DFT results

Calculations on MnZnGa4O8 (F-43m) (+1% biaxial strain in the (111) plane) with r²SCAN yield an atomic volume of 11 Å³/atom.
With r²SCAN, we obtain for Ba3SrNb2O9 (P-3m1) (+1.2% uniaxial strain along [11-20]) an atomic volume of 16 Å³/atom. Measurements on unstrained Ba3SrNb2O9 (P63/mmc) find a volume of 16.33 Å³/atom (diffraction).
With PBEsol, we obtain for Pt7Ni (Fm-3m) an atomic volume of 15 Å³/atom.
Calculations on C₁₂H₈N₂Te₄ (P1̄) with r2SCAN+rVV10 yield an atomic volume of 13 Å³/atom.
Calculations on FePdS₂ (P6̄m2) with LDA (remark: doubtful) yield an atomic volume of 14 Å³/atom.
Calculations on PbTe (P63/mmc) (-2% uniaxial strain along [0001]) with GFN1-xTB (tight binding) yield an atomic volume of 30 Å³/atom. Experimentally, unstrained PbTe (Fm-3m) has a volume of 33.60 Å³/atom (diffraction).
With PBEsol, we obtain for Sr₂GeO₄ (Fddd) an atomic volume of 16 Å³/atom.
With rev-vdW-DF2, we obtain for Pt2Te3 (R-3m) an atomic volume of 24 Å³/atom. In experiments on it, the volume is 23.54 Å³/atom (diffraction).
Calculations on Fe5Co2Pt2Ni (P4mm) with SevenNet-l3i5 (machine-learned potential) yield an atomic volume of 12 Å³/atom.
With HSE06+D3, we obtain for InSb₃S₂Te₄ (Pm) ((001) plane strained biaxially by -2%) an atomic volume of 30 Å³/atom.
With EAM (force field), we obtain for L10 TiAl (under uniaxial strain of +2.25% in the [110] direction) an atomic volume of 17 Å³/atom.
With BEEF-vdW, we obtain for FeIr₂ (P3̄m1) (ferromagnetic alignment) an atomic volume of 14 Å³/atom.
Calculations on Zn₄ScAlO₇ (P6₃/mmc) with MACE-MPA-0 (machine-learned potential) yield an atomic volume of 12 Å³/atom.
Calculations on La₆HfSc₂ (C2/m) (C2/m ordered phase, 67% dissimilar pairs) with PBEsol yield an atomic volume of 30 Å³/atom.
Calculations on BaVCoP₂ (I4̄m2) (P = 1.5 GPa) with PBEsol yield an atomic volume of 18 Å³/atom.
With rev-vdW-DF2, we obtain for h-BN (P6₃/mmc) an atomic volume of 9 Å³/atom. In experiments on BN (P63/mmc), the volume is 9.04 Å³/atom (diffraction).
With PBEsol, we obtain for La₂AsN (P4/mmm) an atomic volume of 24 Å³/atom.
With r²SCAN, we obtain for Sn₃SSeTe (C2) (C2 ordered phase, 71% dissimilar pairs) an atomic volume of 29 Å³/atom.
With PET-OMat-S (machine-learned potential), we obtain for Hf2V2CN3 (Cmmm) an atomic volume of 11 Å³/atom.
With PBEsol, we obtain for TiPt2Al5 (I4/mmm) (-1.2% uniaxial strain along [100]) an atomic volume of 15 Å³/atom.
Calculations on TiFe₂In (P4/mmm) (↑↑↓↓ spin order) with PBEsol yield an atomic volume of 14 Å³/atom.
Calculations on IrYF₆ (R3̄) with r²SCAN (remark: doubtful: it relaxed to a cell whose proportions differ from the given one's by over 8%) yield an atomic volume of 15 Å³/atom.
Calculations on double perovskite LiLa₂RuO₆ ((001) plane strained biaxially by +2.4%) with SevenNet-l3i5 (machine-learned potential) yield an atomic volume of 13 Å³/atom. Experimentally, unstrained LiLa2RuO6 (P21/c) has a volume of 12.20 Å³/atom (diffraction).
With SevenNet-0+D3(BJ) (machine-learned potential), we obtain for Zn2Hg2SSe3 (P-421m) an atomic volume of 25 Å³/atom.
With MACE-MPA-0 (machine-learned potential), we obtain for CoSnNi6 (P4/mmm) an atomic volume of 12 Å³/atom.
Calculations on Cu3N (Pm-3m) (-1.6% biaxial strain in the (110) plane) with r²SCAN yield an atomic volume of 13 Å³/atom. In the lab, unstrained Cu3N (Pm-3m) shows a volume of 13.87 Å³/atom (diffraction).
With PBEsol, we obtain for BaTiRuO₆ (P3̄1m) (P = 4.5 GPa) an atomic volume of 14 Å³/atom.
Calculations on wurtzite ZnSe (under uniaxial strain of -0.75% in the [11̄00] direction) with optB88-vdW yield an atomic volume of 23 Å³/atom. Experiment gives unstrained ZnSe (P63mc) a volume of 22.39 Å³/atom (diffraction).
Calculations on RaSb₂O₆ (P3̄1m) ((0001) plane strained biaxially by -1.5%) with PBEsol yield an atomic volume of 16 Å³/atom.
With r²SCAN, we obtain for In₄Cd₃ (R3̄m) (P = 3 GPa) an atomic volume of 24 Å³/atom.
With r²SCAN, we obtain for Nb₄MoGa (P4/mcc) an atomic volume of 18 Å³/atom.
With r²SCAN, we obtain for HfCoNiSi₃ (R3m) ((0001) plane strained biaxially by +1.5%) an atomic volume of 15 Å³/atom.